Computed values

At the MACE-MPA-0 (machine-learned potential) level, TiNb3 (Fm-3m) shows a G_Hill of 6.60 GPa, a polycrystalline Young's modulus (Hill) of 19.47 GPa, an elastic tensor component C11 of 170.4 GPa, an elastic tensor component C12 of 114.9 GPa, an elastic tensor component C44 of 0.94 GPa and a VRH Poisson's ratio of 0.476. In the lab, Ti0.25Nb0.75 (alloy, Im-3m) shows a Young's modulus of 104 GPa (298 K, dynamic impact). At the r²SCAN+D3(BJ) level, Na substituting for Sc (site 1 of 2) in Sc2S3 (Fddd) (1 in 16) (remark: doubtful: the moment doesn't fit the electron count, so bands are partly filled on this k-mesh) shows a total spin moment per cell of 1.168 μ_B and a highest spin magnetic moment among all atomic sites of 0.208 μ_B. According to DFT (r2SCAN), IrBi2 (C2/m) has a mean density of states in a window of roughly ±0.2 eV centred on EF of 0.475 states/eV per atom. At the r²SCAN+D3(BJ)-ATM level, a (1 1 0) slab of YRhPdZn (F-43m) (thickness t = 11.4 Å) shows a surface energy γ of 1.37 J m⁻². According to DFT (r2SCAN), neutral Ba on the Ag site (site 2 of 3) in Ba2Ag4Sn3Bi (P-4m2) (30-atom simulation cell) has an average outward displacement of the defect's nearest neighbors of 0.387 Å and a maximum displacement of a host atom from its unrelaxed position of 0.394 Å. At the DFT (r2SCAN) level, Ta on the Pt site in Pt2B (P63/mmc) (1/16 substitution) shows a cell length a of 2.973 Å, a cell length c of 10.17 Å, a ⟨dNN⟩ (dopant site, 3-fold coordination) of 2.479 Å and a per-atom volume change ΔV/V0 of 1.425 %. At the DFT (PBEsol) level, Na substituting for Ca in Ca3YAu4 (Im-3m) (1 in 12) shows a mean density of states in a window of roughly ±0.4 eV centred on EF of 0.612 states/eV per atom. According to DFT (PBEsol), Bi on the Si site (site 1 of 2) in ordered Ge0.6Si0.4 (I-4m2) (1/20 substitution) has a substitutional energy of 1.34 eV. According to DFT-LDA, ordered Al0.5Ga0.5Te0.25Se0.25S0.5 (Cm) (remark: doubtful) has an electron effective mass of 0.36 m0. According to hybrid DFT (HSE06), Mn5Fe3Co4Sn2Si2 (I-42m) (remark: doubtful: the cell isn't fully relaxed) has a mean density of states in a window of roughly ±0.4 eV centred on EF of 0.305 states/eV per atom, a DOS spin polarization near EF of -42.91 % and a highest spin magnetic moment among all atomic sites of 4.290 μ_B. At the hybrid DFT (HSE06) level, Ba2BiTaO6 (C2/m) shows a theoretical max. energy gap near EF of 3.547 eV and a theoretical gap between the highest occupied and lowest unoccupied levels of 3.547 eV. In the lab, Ba2BiTaO6 (R-3) shows a band gap of 3.2 eV (film, 40 nm, optical absorption). At the mBEEF level, a (0 1 0) slab of Ag2SiTe3 (Imm2) (thickness t = 19.4 Å) (remark: doubtful: it includes the strain energy of another functional's geometry) shows a surface energy γ of 0.14 J m⁻². According to DFT (r2SCAN), a (1 0 0) slab of CoPt2Ni (I4/mmm) (thickness t = 5.7 Å) has a mean density of states in a window of roughly ±0.2 eV centred on EF of 0.741 states/eV per atom, a DOS spin polarization near EF of -58.51 % and a highest spin magnetic moment among all atomic sites of 2.298 μ_B. According to DD-PBE0, Sn on the Cd site in cadmium indium oxide (I41/amd) (1/4 substitution) has a theoretical max. energy gap near EF of 1.157 eV and a theoretical gap between the highest occupied and lowest unoccupied levels of 1.042 eV. At the DFT (r2SCAN) level, As on the Se site (2-fold site) in Ag2TeSe4 (Pbam) (1/16 substitution) (remark: doubtful: the cells may differ in a second way, such as a distortion that only some of them made, so their differences needn't come from the stated change) shows a mean density of states in a window of roughly ±0.4 eV centred on EF of 0.384 states/eV per atom. At the MACE-MPA-0 (machine-learned potential) level, Pt3Cu4 (R3) shows a bulk modulus of 172 GPa. According to hybrid DFT (HSE06), the (11-20) surface of Ga3BN3P (P3m1) (6.4 Å film) has a CBM depth below vacuum of 3.53 eV. According to DFT (PBEsol), Al on the Si site (site 3 of 6) in ordered Ge0.25Si0.75 (P3m1) (1/24 substitution) has a substitutional energy of 0.77 eV. At the hybrid DFT (HSE06) level, AgGaOS (P21/c) shows a theoretical band-gap energy of 1.88 eV. According to DFT (PBEsol), La6PtSe3S2 (P-1) has a mean density of states in a window of roughly ±0.4 eV centred on EF of 0.601 states/eV per atom. At the MACE-MPA-0 (machine-learned potential) level, TiAl3Co2Cu4 (Amm2) shows an average volume per atom of 12.5 Å³/atom. At the SevenNet-l3i5 (machine-learned potential) level, ordered Hf0.5Zr1.5NiGeSi (Cm) shows a G_Hill of 65.86 GPa, a polycrystalline Young's modulus (Hill) of 172.6 GPa, a highest Γ-point phonon frequency of the simulation cell of 391.3 cm⁻¹, a ΔE_mix vs. C2/m Hf2NiGeSi and C2/m Zr2NiGeSi of 7.427 meV/atom, a VRH Poisson's ratio of 0.310 and a polycrystalline P-wave velocity of 5.550 km/s. At the hybrid DFT (HSE06) level, a (11-20) slab of Au2SnSb (R3m) (thickness t = 4.1 Å) (remark: doubtful: it includes the strain energy of another functional's geometry) shows a surface energy γ of 0.43 J m⁻². At the MACE-MPA-0 (machine-learned potential) level, HfPdCu (P4/mmm) (remark: without LO-TO splitting) shows a highest optical phonon frequency at Γ of 166 cm⁻¹.